BeMgO2 (P3m1), (11-20) surface, 7.6 Å film
functional: PBEsol
electron affinity: 1.98 eV

SnBiSbTe4, I-on-Te substitution (I_Te) (next to 3 Bi and 3 Sn) in a sheet, 1/16 substitution
functional: PBE
lattice constant a: 4.460 Å
height between the outermost atoms: 11.23 Å
mean distance from the doped site to its 6 nearest neighbours: 3.366 Å
change in area per atom: 2.244 %

ordered AlP0.5Sb0.5 (11-20) surface (R3m, rhombohedral), slab thickness = 6.2 Å
functional: PBEsol
remark: doubtful
work function: 5.12 eV

As2Se3 (C2/m, monoclinic), 2D sheet, thickness of 2 layers
functional: r2SCAN+D4
ionization potential: 5.30 eV

α-GaN (10-10) surface, slab thickness = 8.3 Å
functional: HSE06@PBE
electron affinity: 3.68 eV
measured: electron affinity = 4.06 eV ((10-10) face, scanning tunnelling spectroscopy in vacuum)

Th2S3-type Ti2O3 (100) surface, slab thickness = 11.7 Å
functional: PBEsol
work function: 4.59 eV
measured: Ti2O3 (R-3c): work function = 3.9 eV (single crystal, (10-12) face, UHV cleaved)

WGeSi (I4mm, tetragonal), neutral Si vacancy defect (Vac_Si), 27-site supercell, all Δμ = 0 relative to the elemental phases
functional: PW91
remark: doubtful: it includes the strain energy of another functional's geometry
defect formation energy: 1.42 eV

GaAlNAs (11-20) surface (P3m1, trigonal), slab thickness = 7.2 Å
functional: PBE
electron affinity: 4.52 eV

FeCoB2 (100) surface (Pmn2_1, orthorhombic), slab thickness = 9.0 Å
functional: PBEsol
net moment: 0.27 μB per atom

ordered Hf0.75Ti0.25C (Cmmm, orthorhombic), Mn-on-Ti substitution (Mn_Ti), 1/4 substitution
functional: r²SCAN
density of states within about 0.4 eV of the Fermi level: 0.129 states/eV per atom
spin polarisation near the Fermi level: 0.72 %
net spin moment of the cell: 2.757 μB
largest spin moment on one atom: 2.901 μB

SiS2, (110) thin film, approximately 10 Å thick
functional: PBE
electron affinity: 4.32 eV

Ti5Pd3Si8 (Pm, monoclinic)
functional: PBEsol
volume: 14.4 Å³ per atom

ordered In0.5Al0.5P0.5Sb0.5 (R3m, rhombohedral), neutral P vacancy defect (Vac_P), calculated in a cell of 28 atoms
functional: PBE
theoretical gap between filled and empty levels: 0.000 eV

V2CAs MAX phase (11-20) surface, slab thickness = 4.6 Å
functional: PBEsol
density of states within about 0.2 eV of the Fermi level: 0.933 states/eV per atom

MoSeTe (P6_3mc, hexagonal)
functional: LDA (VWN)
mean electron mass: 0.49 electron masses

antifluorite K2OsBr6, neutral K vacancy defect (Vac_K), calculated in a cell of 36 atoms
functional: PBEsol
density of states within about 0.4 eV of the Fermi level: 0.448 states/eV per atom
spin polarisation near the Fermi level: -56.37 %
net spin moment of the cell: 9 μB
largest spin moment on one atom: 1.525 μB